First-principles data

According to DFT-r2SCAN, TcPd9CAs [Pmm2] has an average volume per atom of 14.8 Å³ per atom.
At the r²SCAN+D4 level, PtS2 [P2_1/c, No. 14] shows an average volume per atom of 19.7 Å³ per atom. In the lab, PtS2 (P-3m1) shows a volume of 18.26 Å³/atom (diffraction).
According to DFT-r2SCAN, TiNb3Cu2 [P4mm, No. 99] has an average volume per atom of 15.8 Å³ per atom.
According to r²SCAN+rVV10, KAg [R-3m, No. 166] has an average volume per atom of 40.6 Å³ per atom.
According to DFT-PBE, NaCuSe [P4/nmm, No. 129] has an average volume per atom of 19.3 Å³ per atom. Experiment gives it a volume of 19.11 Å³/atom (diffraction).
At the DFT-r2SCAN level, NiCu2Be3 [P-3m1, No. 164] shows an average volume per atom of 9.3 Å³ per atom.
At the DFT-PBE level, MgCuGe [P4/nmm] shows an average volume per atom of 16.9 Å³ per atom.
According to DFT-r2SCAN, Li2SrO2 [P-3m1, No. 164] has an average volume per atom of 12.0 Å³ per atom.